Simulation summary

We ran PET-OMat-S (machine-learned potential) on PdMnSbBi (space group P3m1, #156) and found that its shear modulus (Hill average) is 25.01 GPa, its Young's modulus (Hill average) is 66.83 GPa, its elastic constant C11 is 92.66 GPa, its elastic constant C12 is 48.56 GPa, its elastic constant C13 is 56.11 GPa and its elastic constant C33 is 107.5 GPa.
We ran PET-MAD-S 1.6 (machine-learned potential) on Pb2GeSn (space group P3m1, #156) and found that its shear modulus (Hill average) is 15.87 GPa, its Young's modulus (Hill average) is 42.02 GPa, its elastic constant C11 is 63.02 GPa, its elastic constant C12 is 30.95 GPa, its elastic constant C13 is 25.21 GPa and its elastic constant C33 is 69.70 GPa.
We ran DFT-PBE on GaIn3As4 (space group P-43m, #215) and found that its shear modulus (Hill average) is 27.93 GPa, its Young's modulus (Hill average) is 70.87 GPa, its elastic constant C11 is 76.19 GPa, its elastic constant C12 is 38.43 GPa, its elastic constant C44 is 36.33 GPa and its Poisson's ratio (Hill average) is 0.269.
When HfTaC2 (alloy, Fm-3m) is measured, the Young's modulus is 549 GPa (95.7% dense). When HfTaC2 (space group P4/mmm) is calculated with PET-MAD-S 1.6 (machine-learned potential), the shear modulus (Hill average) is 158.6 GPa, the Young's modulus (Hill average) is 390.2 GPa, the elastic constant C11 is 442.0 GPa, the elastic constant C12 is 205.2 GPa, the elastic constant C13 is 75.98 GPa and the elastic constant C33 is 570.4 GPa.
We ran MACE-MPA-0 (machine-learned potential) on Al4MoTi (space group P2/c, #13) and found that its shear modulus (Hill average) is 60.38 GPa, its Young's modulus (Hill average) is 159.6 GPa, its Poisson's ratio (Hill average) is 0.322, its longitudinal speed of sound in a polycrystal is 7.120 km/s, its transverse speed of sound in a polycrystal is 3.652 km/s and its elastic Debye temperature is 489.6 K.
When RhCo (space group P-6m2) is calculated with PET-OMat-S (machine-learned potential), the shear modulus (Hill average) is 107.6 GPa, the Young's modulus (Hill average) is 257.5 GPa, the elastic constant C11 is 300.8 GPa, the elastic constant C12 is 64.35 GPa, the elastic constant C13 is 57.19 GPa and the elastic constant C33 is 312.9 GPa.
As measured, AlCo (Pm-3m) has a Young's modulus of 294 GPa (B2). We ran PET-OMat-S (machine-learned potential) on B2 AlCo (space group Pm-3m, #221) and found that its shear modulus (Hill average) is 101.8 GPa, its Young's modulus (Hill average) is 256.1 GPa, its elastic constant C11 is 260.2 GPa, its elastic constant C12 is 133.9 GPa, its elastic constant C44 is 140.2 GPa and its Poisson's ratio (Hill average) is 0.258.
We ran PET-OMat-S (machine-learned potential) on MoGe3 (space group Pm-3n, #223) and found that its shear modulus (Hill average) is 60.52 GPa, its Young's modulus (Hill average) is 155.2 GPa, its elastic constant C11 is 227.5 GPa, its elastic constant C12 is 64.64 GPa, its elastic constant C44 is 49.54 GPa and its Poisson's ratio (Hill average) is 0.282.
We ran MACE-MPA-0 (machine-learned potential) on PbMgLi2 (space group P6_3/mmc, #194) and found that its shear modulus (Hill average) is 18.29 GPa, its Young's modulus (Hill average) is 45.28 GPa, its elastic constant C11 is 64.79 GPa, its elastic constant C12 is 26.74 GPa, its elastic constant C13 is 5.16 GPa and its elastic constant C33 is 59.46 GPa.
We ran SevenNet-0+D3(BJ) (machine-learned potential) on MoWSe2Te2 (space group P-6m2, #187) and found that its shear modulus (Hill average) is 18.55 GPa, its Young's modulus (Hill average) is 50.67 GPa, its elastic constant C11 is 126.3 GPa, its elastic constant C12 is 78.41 GPa, its elastic constant C13 is 29.13 GPa and its elastic constant C33 is 79.26 GPa.
We ran PET-OMAD-S (machine-learned potential) on Ga4SbP3 (space group P-43m) and found that its shear modulus (Hill average) is 40.66 GPa, its Young's modulus (Hill average) is 102.0 GPa, its elastic constant C11 is 106.9 GPa, its elastic constant C12 is 50.65 GPa, its elastic constant C44 is 52.03 GPa and its Poisson's ratio (Hill average) is 0.255.
Experiment gives ZnTe (F-43m) a shear modulus of 23 GPa (polycrystal, 298 K), a Young's modulus of 61.1 GPa, a C11 of 71.34 GPa (cubic, single crystal, 298 K, constant E), a C12 of 40.7 GPa (cubic) and a C44 of 31.15 GPa (cubic, single crystal, 298 K). When ZnTe (space group F-43m, #216) is calculated with PET-OMAD-S+D3(BJ) (machine-learned potential), the shear modulus (Hill average) is 23.37 GPa, the Young's modulus (Hill average) is 61.25 GPa, the elastic constant C11 is 72.94 GPa, the elastic constant C12 is 44.21 GPa and the elastic constant C44 is 32.40 GPa.
When Cd4S2SeTe (space group P3m1, #156) is calculated with Stillinger-Weber (force field), the shear modulus (Hill average) is 30.42 GPa, the Young's modulus (Hill average) is 76.63 GPa, the elastic constant C11 is 92.91 GPa, the elastic constant C12 is 33.27 GPa, the elastic constant C13 is 30.71 GPa and the elastic constant C33 is 102.7 GPa.
We ran DFT-PBE on CaCl2 (space group Fm-3m, #225) and found that its shear modulus (Hill average) is 12.57 GPa, its Young's modulus (Hill average) is 34.05 GPa, its elastic constant C11 is 86.80 GPa, its elastic constant C12 is 15.11 GPa and its elastic constant C44 is 5.09 GPa.
We ran PET-OMat-S (machine-learned potential) on Cd7Se2Te5 (space group R3m, #160) and found that its shear modulus (Hill average) is 13.82 GPa, its Young's modulus (Hill average) is 36.82 GPa, its elastic constant C11 is 58.63 GPa, its elastic constant C12 is 26.96 GPa, its elastic constant C13 is 23.56 GPa and its elastic constant C33 is 63.85 GPa.
We ran PET-OMat-S (machine-learned potential) on Al2PtCo (space group Pmc2_1, #26) and found that its shear modulus (Hill average) is 52.34 GPa, its Young's modulus (Hill average) is 140.5 GPa, its Poisson's ratio (Hill average) is 0.342, its longitudinal speed of sound in a polycrystal is 4.884 km/s, its transverse speed of sound in a polycrystal is 2.392 km/s and its elastic Debye temperature is 332.1 K.